DFT results

When monoclinic InGa3As2SbP (#6) is calculated with PBEsol, the energy of formation is -0.20 eV per atom.
We ran HSE06 on VMnGa (I4mm) (-0.75% uniaxial strain along [001]) (remark: without LO-TO splitting) and found that its top optical phonon is 400 cm⁻¹.
When tetragonal In2Al2SbAs3 (#115) is calculated with PBEsol+D3(BJ)-ATM (remark: without LO-TO splitting), the top optical phonon is 353 cm⁻¹.
When rhombohedral ordered Sr0.5Ca0.5O (#166) (-1.5% equibiaxial strain in (11-20)) is calculated with rigid-ion Morse (force field), the energy relative to the unstrained cell is 3.901 meV/atom and the mean in-plane stress, positive in tension is -2.791 GPa.
When rhombohedral ordered W0.5Mo0.5O3 (#160) (uniaxial strain ε = +1% along [0001]) is calculated with PET-MAD-S 1.6 (machine-learned potential), the volume is 14.2 Å³ per atom.
When MgHf3N4 (Pm-3m) (+3.6% shear strain between [001] and [110]) is calculated with r2SCAN, the density of states within about 0.2 eV of the Fermi level is 0.143 states/eV per atom, the energy relative to the unstrained cell is 8.018 meV/atom and the shear stress is 6.382 GPa.
We ran HSE06 on monoclinic Ge2Sn2S3Se (#8) (remark: doubtful: it relaxed to a cell whose proportions differ from the given one's by over 8%) and found that its mean electron mass is 0.19 electron masses.
We ran r2SCAN on orthorhombic zirconium vanadium nickel silicide (ZrVNiSi3) (#38) and found that its energy of formation is -0.47 eV per atom.
We ran r2SCAN on trigonal Pb3S2Se (#164) (remark: without LO-TO splitting) and found that its top optical phonon is 232 cm⁻¹.
When rhombohedral calcium manganese fluoride (CaMnF6) (#148) (+0.5% equibiaxial strain in (0001)) is calculated with r2SCAN+rVV10 (remark: doubtful: it relaxed to a cell whose proportions differ from the given one's by over 8%), the volume is 13.2 Å³ per atom.
When tetragonal intermetallic Mg3Y2Mn (#123) is calculated with optB88-vdW (remark: doubtful: it includes the strain energy of another functional's geometry), the energy of formation is 0.09 eV per atom.
We ran LDA on monoclinic Ca4Mg2SSe5 (#12) and found that its mean electron mass is 0.41 electron masses.
We ran M06-HF on rhombohedral YSbO3 (#160) (cell parameters taken from InSbO3) and found that its calculated band gap is 10.71 eV.
We ran PBEsol+DMFT on monoclinic vanadium gallium oxide (V3GaO8) (#8) and found that its largest lasting moment of a d shell in the paramagnet is 1.042 μB and its largest instantaneous moment of a d shell is 1.705 μB.
We ran r2SCAN+rVV10 on WC-type MoC (+2% equibiaxial strain in (0001)) and found that its volume is 10.7 Å³ per atom.
When rhombohedral ordered ZnS0.6Te0.4 (#160) is calculated with PET-OMAD-S (machine-learned potential), the elastic constant C44 is 23.55 GPa, the Poisson's ratio (Hill average) is 0.308, the longitudinal speed of sound in a polycrystal is 4.414 km/s, the transverse speed of sound in a polycrystal is 2.326 km/s and the elastic Debye temperature is 274.0 K.
When rhombohedral intermetallic BaPd2Sn (#166) (cell parameters taken from BaRh2Sn) is calculated with MACE-MPA-0 (machine-learned potential) (remark: without LO-TO splitting), the top optical phonon is 173 cm⁻¹.
When hexagonal YHBr2 (#194) (+1.2% equibiaxial strain in (0001)) is calculated with B3PW91, the calculated smallest direct gap is 4.928 eV.
We ran r2SCAN on monoclinic calcium vanadium oxide (Ca2V2O7) (#12) and found that its density is 2.996 g/cm³, its mean distance to the nearest neighbour is 1.820 Å, its lattice constant a is 7.235 Å, its lattice constant b is 9.284 Å, its lattice constant c is 4.965 Å and its β of the conventional cell is 102.2 °.
We ran PET-OMAD-S (machine-learned potential) on Sr3CuAg2As3 (R32) (-1% biaxial strain in the (10-10) plane) and found that its volume is 23.3 Å³ per atom.
We ran PBEsol on rhombohedral calcium tantalum nitride (CaTaN2) (#166) and found that its energy of formation is -1.39 eV per atom. As measured, it has a formation enthalpy of -1.668 eV/atom (powder, high-temperature oxide melt drop solution calorimetry).
When monoclinic ordered BCl1.5I1.5 (#6) is calculated with HSE06+D3, the lowest optical phonon at the zone centre (negative if imaginary) is 12.85 cm⁻¹.
When zinc selenide (ZnSe) (uniaxial strain ε = +1.5% along [001]) is calculated with PBE0-1/3, the calculated band gap is 3.64 eV. Experiment gives unstrained ZnSe (F-43m) a band gap of 2.8 eV (bulk).
We ran rVV10 on 2H-MoTe2 (uniaxial strain ε = -1% along [0001]) and found that its calculated smallest direct gap is 0.919 eV. As measured, unstrained MoTe2 (P63/mmc) has a smallest direct gap of 1.03 eV (room-temperature photoluminescence).
We ran HSE06+D3 on AuBr3 (P-1) (at 4.5 GPa) and found that its calculated smallest direct gap is 1.580 eV.
We ran HSE12+SOC on tetragonal intermetallic HfTaCu (#123) and found that its density of states within about 0.2 eV of the Fermi level is 0.632 states/eV per atom.
When PdPbS4 (C2/m) is calculated with r2SCAN+D3(BJ), the calculated smallest direct gap is 0.800 eV.
We ran HSE06+D3(BJ) on tetragonal palladium tin selenide (Pd5SnSe2) (#139) (ε_biax = +3% in the (001) plane, all other strains zero) and found that its calculated band gap is 0.00 eV.
We ran vdW-DF-C09 on MgLuAu2Zn2 (P-3m1) and found that its volume is 17.6 Å³ per atom.
When monoclinic V3Si5Ge (#5) is calculated with r2SCAN, the mean distance from Ge to its 10 nearest neighbours is 2.594 Å and the mean distance from Si to its 10 nearest neighbours is 2.580 Å.
We ran HSE06 on cubic strontium hafnium aluminum oxide (Sr2HfAlO6) (#225) and found that its energy of formation is -2.97 eV per atom.
We ran PBEsol on Li3PSe4 (P-43m) and found that its static permittivity is 4.2.